Computed values

r²SCAN gives the point defect P_S (site 3 of 7) in Cd₄HgZn₂S₇ (space group #8) (substituted fraction x = 1/21) a lattice constant a of 13.46 Å, a lattice constant b of 4.038 Å, a lattice constant c of 12.22 Å, a mean distance from the doped site to its 4 nearest neighbours of 2.412 Å and a change in volume per atom of -0.038 %.

r²SCAN gives YZr₃C₂S₂ (space group #156) a lattice constant a of 3.483 Å and a lattice constant c of 12.41 Å.

HSE gives P substituting for O (5-fold site) in LaO2 (space group C2/m) (1 in 36) a lattice constant a of 6.870 Å, a lattice constant b of 4.092 Å, a lattice constant c of 6.760 Å, a mean distance from the doped site to its nearest neighbour of 1.609 Å and a change in volume per atom of 1.929 %.

r²SCAN gives Pt substituting for Pd (site 1 of 3) in Sr2Pd4CuSn3 (space group P-4m2) (1 in 16) a lattice constant a of 4.539 Å, a lattice constant c of 10.77 Å, a mean distance from the doped site to its 4 nearest neighbours of 2.655 Å and a change in volume per atom of -0.015 %.

r²SCAN gives the point defect Pt_Co (6-fold site) in YCo₄Al (space group #187) (substituted fraction x = 1/24) a lattice constant a of 5.042 Å, a lattice constant c of 3.935 Å, a mean distance from the doped site to its 6 nearest neighbours of 2.512 Å and a change in volume per atom of 1.215 %.

r²SCAN gives the point defect P_As (site 1 of 2) in In₄NAs₃ (space group #38) (substituted fraction x = 1/12) a lattice constant a of 4.101 Å, a lattice constant b of 8.266 Å, a lattice constant c of 11.64 Å, a mean distance from the doped site to its 4 nearest neighbours of 2.558 Å and a change in volume per atom of -0.667 %.

r²SCAN predicts that MgHfNiCu (space group #216) has a lattice constant a of 6.227 Å, a density of 8.941 g/cm³, a mean distance to the nearest neighbour of 2.696 Å and a shortest distance between two atoms of 2.696 Å.

r2SCAN+D3(BJ) predicts that the point defect Te_Se (site 4 of 7) in ordered TaMoS₀.₅Se₃.₅ (space group #6) (substituted fraction x = 1/14) has a lattice constant a of 5.855 Å, a lattice constant b of 3.381 Å, a lattice constant c of 12.96 Å, a mean distance from the doped site to its 3 nearest neighbours of 2.758 Å and a change in volume per atom of 1.991 %.

r²SCAN gives Sc₅Rh₆Ga (space group #71) a lattice constant a of 4.479 Å, a lattice constant b of 6.373 Å, a lattice constant c of 13.41 Å, a density of 7.915 g/cm³, a mean distance to the nearest neighbour of 2.705 Å and a shortest distance between two atoms of 2.667 Å.

r²SCAN gives Y₃Pd₁₂Ag (space group #123) a lattice constant a of 4.075 Å and a lattice constant c of 16.16 Å.

GGA-PBEsol predicts that the point defect Rh_S (site 1 of 3) in Cu₂C₃S₃ (space group #2) (substituted fraction x = 1/12) has a lattice constant a of 3.715 Å, a lattice constant b of 8.512 Å, a lattice constant c of 8.066 Å, a mean distance from the doped site to its nearest neighbour of 1.967 Å and a change in volume per atom of -4.209 %.

r²SCAN predicts that the point defect Pb_In in MgPd₃In₃ (space group #166) (substituted fraction x = 1/12) has a lattice constant a of 9.152 Å, a lattice constant c of 5.572 Å, a mean distance from the doped site to its 6 nearest neighbours of 2.864 Å and a change in volume per atom of 0.999 %.

r²SCAN predicts that BeCu2SnSe4 (space group I-4) has a lattice constant a of 5.598 Å and a lattice constant c of 11.01 Å.

r²SCAN predicts that As substituting for N (site 2 of 3) in Hf4Zr2CN5 (space group C2/m) (1 in 15) has a lattice constant a of 5.671 Å, a lattice constant b of 9.808 Å, a lattice constant c of 5.668 Å, a mean distance from the doped site to its 6 nearest neighbours of 2.490 Å and a change in volume per atom of 3.833 %.

r2SCAN+D3(BJ) predicts that W2V2S5Se3 (space group P3m1) has a lattice constant a of 3.220 Å and a lattice constant c of 24.94 Å.

HSE predicts that ordered Cd₀.₈₇₅Zn₀.₁₂₅Se (space group #8) has a lattice constant a of 29.12 Å, a lattice constant b of 4.302 Å and a lattice constant c of 7.464 Å.

r²SCAN gives the point defect Si_Sb in YSbS₃ (space group #11) (substituted fraction x = 1/6) a lattice constant a of 7.528 Å, a lattice constant b of 3.990 Å, a lattice constant c of 7.702 Å, a mean distance from the doped site to its 3 nearest neighbours of 2.181 Å and a change in volume per atom of -1.051 %.

r²SCAN gives the point defect Zr_Y (site 1 of 3) in Y₅Ag (space group #123) (substituted fraction x = 1/20) a lattice constant a of 3.565 Å, a lattice constant c of 14.05 Å, a mean distance from the doped site to its 12 nearest neighbours of 3.504 Å and a change in volume per atom of -1.771 %.

GGA-PBEsol gives Na2CuAs (space group Cmcm) a lattice constant a of 8.814 Å, a lattice constant b of 7.105 Å, a lattice constant c of 5.257 Å, a density of 3.721 g/cm³, a mean distance to the nearest neighbour of 2.661 Å and a mean distance from Na to its 15 nearest neighbours of 3.289 Å.

r²SCAN gives SrPdSb (space group #109) a lattice constant a of 4.539 Å, a lattice constant c of 15.81 Å, a density of 6.437 g/cm³, a mean distance to the nearest neighbour of 2.907 Å and a shortest distance between two atoms of 2.627 Å.

r²SCAN gives the point defect Cd_Ga (site 5 of 6) in Ga₆AlP₅As₂ (space group #1) (substituted fraction x = 1/12) a lattice constant a of 3.909 Å, a lattice constant b of 6.780 Å, a lattice constant c of 11.80 Å, a mean distance from the doped site to its 4 nearest neighbours of 2.530 Å and a change in volume per atom of 1.439 %.

GGA-PBEsol predicts that La6AuAg (space group C2/m) has a lattice constant a of 7.478 Å, a lattice constant b of 7.475 Å and a lattice constant c of 9.217 Å.

r²SCAN predicts that ordered Mg₀.₂₅Zn₀.₇₅Pd (space group #123) has a lattice constant a of 4.118 Å and a lattice constant c of 6.741 Å.

r²SCAN gives S substituting for O (site 1 of 4) in Mg7ZnO8 (space group Pmmm) (1 in 16) a lattice constant a of 3.037 Å, a lattice constant b of 6.067 Å, a lattice constant c of 8.537 Å, a mean distance from the doped site to its 6 nearest neighbours of 2.299 Å and a change in volume per atom of 5.703 %.

r²SCAN predicts that the point defect W_Ta in TaNb₂Ru₅ (space group #55) (substituted fraction x = 1/4) has a lattice constant a of 5.405 Å, a lattice constant b of 10.47 Å, a lattice constant c of 4.297 Å, a mean distance from the doped site to its 8 nearest neighbours of 2.593 Å and a change in volume per atom of -0.267 %.

r²SCAN predicts that Zn substituting for Mg in MgScIrPt (space group P4mm) (1 in 8) has a lattice constant a of 3.227 Å, a lattice constant c of 6.132 Å, a mean distance from the doped site to its 14 nearest neighbours of 2.905 Å and a change in volume per atom of -0.580 %.

r²SCAN predicts that AgGaTe₂ (space group #31) has a lattice constant a of 4.448 Å, a lattice constant b of 8.885 Å, a lattice constant c of 6.281 Å, a density of 5.791 g/cm³, a mean distance to the nearest neighbour of 2.624 Å and a mean distance from Ga to its 4 nearest neighbours of 2.680 Å. Experimentally, AgGaTe2 (chalcopyrite, I-42d) has a density of 6.05 g/cm³ (X-ray).

HSE predicts that Ag₂ZnGeSe₄ (space group #5) has a lattice constant a of 8.509 Å, a lattice constant b of 11.09 Å, a lattice constant c of 6.018 Å, a density of 5.536 g/cm³, a mean distance to the nearest neighbour of 2.461 Å and a mean distance from Ge to its 4 nearest neighbours of 2.376 Å.

r²SCAN gives Li substituting for Na in NaBe4As3 (space group P4/mmm) (1 in 8) a lattice constant a of 3.720 Å, a lattice constant c of 9.418 Å, a mean distance from the doped site to its 8 nearest neighbours of 3.279 Å and a change in volume per atom of -0.396 %.

r²SCAN gives NbMo₄ (space group #69) a lattice constant a of 3.177 Å, a lattice constant b of 4.508 Å, a lattice constant c of 22.42 Å, a density of 9.861 g/cm³, a mean distance to the nearest neighbour of 2.719 Å and a shortest distance between two atoms of 2.709 Å.

GGA-PBEsol gives UB₂C (space group #166) a lattice constant a of 6.497 Å and a lattice constant c of 10.53 Å. In the lab, UB2C (R-3m) shows a = 6.537, c = 10.784 Å (β, rhombohedral, powder x-ray diffraction).

r²SCAN gives Ni2Si (space group Pnma) a lattice constant a of 4.938 Å, a lattice constant b of 3.702 Å and a lattice constant c of 7.003 Å. In experiments on Ni2Si (Pnma), a = 4.99, b = 3.72, c = 7.03 Å (diffraction, on the paper's own axes).